crystal & space group & system & functional & remark & result & experiment \\
\hline
Ba$_{2}$CaSe$_{4}$Sn & P2/m, No. 10 & substitutional arsenic on the selenium site (next to 3 Ba, 1 Ca and 2 Sn), site fraction 1/16 & PBEsol & - & net spin magnetic moment per cell 1 Bohr magnetons; largest local spin magnetic moment μ$_{spin}$ 0.171 Bohr magnetons & - \\
C$_{3}$Nb$_{2}$Ta & P4/nmm, No. 129 & - & r2SCAN & - & lattice parameter a 3.164 Å; c 13.44 Å; volumetric mass density 9.945 g cm⁻³; average distance from each atom to its closest neighbor 2.217 Å; min. internuclear distance 2.188 Å & - \\
MoRuNi & P21/m & (010) surface, 8.4 Å film & PET-OMat-S (machine-learned potential) & - & surface energy σ 2.4 J m⁻² & - \\
BiAsSe3 & - & sheet & PBEsol & - & calculated largest spacing between adjacent energy levels near the Fermi level 0.707 eV; calculated energy of the lowest unoccupied state relative to the highest occupied state 0.707 eV & - \\
trigonal LiNbO$_{3}$ & - & substitutional platinum on the niobium site, site fraction 1/8 & r2SCAN & - & net spin magnetic moment per cell 0.999 Bohr magnetons; largest local spin magnetic moment μ$_{spin}$ 0.374 Bohr magnetons & - \\
AlCu$_{2}$Pt(110) surface & F$\bar{4}$3m, No. 216 & t$_{film}$ = 8.4 Å & MACE-MPA-0 (machine-learned potential) & - & surface energy σ 1.3 J m⁻² & - \\
Ga$_{2}$Ir$_{2}$MgSc(11$\bar{2}$0) surface & P$\bar{3}$m1, No. 164 & t$_{film}$ = 8.7 Å & PBEsol & - & E$_{vac}$ − E$_{F}$ 4.4 eV & - \\
F$_{6}$HgNaRb$_{2}$(100) surface & I4/m, No. 87 & t$_{film}$ = 6.1 Å & r2SCAN & - & calculated energy band gap 0.0 eV & - \\
SeTeW & C2/m, No. 12 & freestanding sheet, 4-layer slab & r2SCAN+D3(BJ) & - & energy of cleavage 0.4 J m⁻² & - \\
H$_{4}$IN phase III & - & - & rVV10 & - & mean atomic volume 14 Å³ per atom & - \\
ordered Ta$_{0.5}$Nb$_{0.5}$W$_{0.5}$Mo$_{0.5}$(110) surface & F$\bar{4}$3m, No. 216 & t$_{film}$ = 9.1 Å & r2SCAN & - & surface energy σ 2.9 J m⁻² & - \\
YScGa & P4/nmm & Sm substituting for Y, 1 in 8 & HISS & doubtful: the cells may be in different spin or electronic states, so their differences needn't come from the stated change & D(E) averaged from about 0.4 eV below to about 0.4 eV above E$_{F}$ 0.463 states/eV per atom; net spin magnetic moment per cell 14.05 Bohr magnetons & - \\
Pb$_{3}$SSe$_{3}$Sn(010) surface & Cm, No. 8 & t$_{film}$ = 6.4 Å & HSE06 & - & average distance from each atom to its closest neighbor 2.690 Å; z$_{max}$ − z$_{min}$ of the slab's atomic positions 4.232 Å; min. internuclear distance 2.382 Å & - \\
ordered TaPd$_{9}$In$_{0.5}$Ga$_{1.5}$ & I4/mmm, No. 139 & - & HSE06 & doubtful: it includes the strain energy of another functional's geometry & mixing enthalpy with respect to I4/mmm TaPd$_{9}$Ga$_{2}$ and I4/mmm TaPd$_{9}$In$_{2}$ 3.051 meV/atom & - \\
atokite (Pd$_{3}$Sn) & - & substitutional ruthenium on the tin site, site fraction 1/8 & PBEsol & - & ΔE$_{sub}$ 3.5 eV & - \\
Ga$_{3}$La$_{2}$Pt$_{4}$Zn & P$\bar{4}$m2, No. 115 & neutral platinum antisite on the lanthanum site, 30-site supercell & r2SCAN+SOC & - & D(E) averaged from about 0.4 eV below to about 0.4 eV above E$_{F}$ 0.535 states/eV per atom & - \\
AlCuGa$_{4}$ & I4/mcm, No. 140 & substitutional tin on the aluminum site, site fraction 1/4 & PBEsol & - & ΔE$_{sub}$ 0.6 eV & - \\
AuNb$_{8}$(101) surface & I4/mmm, No. 139 & t$_{film}$ = 6.4 Å & MS1 & doubtful: it includes the strain energy of another functional's geometry & surface energy σ 2.5 J m⁻² & - \\
Cu$_{2}$GeS$_{2}$Se$_{2}$Zn & Fmm2, No. 42 & - & HSE06 & - & calculated largest spacing between adjacent energy levels near the Fermi level 1.200 eV; calculated energy of the lowest unoccupied state relative to the highest occupied state 1.200 eV & Cu2GeS2Se2Zn (alloy, I-4): band gap 1.69 eV (film, external quantum efficiency edge) \\
Ni3Sn & P63/mmc & - & PET-OMat-S (machine-learned potential) & - & E$_{form}$ -0.2 eV/atom & formation enthalpy -0.258 eV/atom (LT, 298 K, nominal composition Ni0.74Sn0.26, tin solution calorimetry) \\
CoNi$_{2}$Pt$_{2}$Si$_{4}$(11$\bar{2}$0) surface & P3m1, No. 156 & t$_{film}$ = 3.9 Å & HISS & doubtful: it includes the strain energy of another functional's geometry & surface energy σ 1.5 J m⁻² & - \\
Cu$_{2}$GeTe$_{3}$(010) surface & Imm2, No. 44 & t$_{film}$ = 12.6 Å & r2SCAN & - & E$_{vac}$ − E$_{F}$ 4.7 eV & - \\
ordered Sc$_{2}$Hf$_{1.5}$Zr$_{1.5}$Co$_{2}$ & P$\bar{1}$, No. 2 & - & LDA & - & D(E) averaged from about 0.4 eV below to about 0.4 eV above E$_{F}$ 1.165 states/eV per atom & - \\
S$_{2}$Sn & I4$_{1}$/amd, No. 141 & substitutional iridium on the tin site, site fraction 1/8 & AM05 & doubtful: it includes the strain energy of another functional's geometry & ΔE$_{sub}$ 0.2 eV & - \\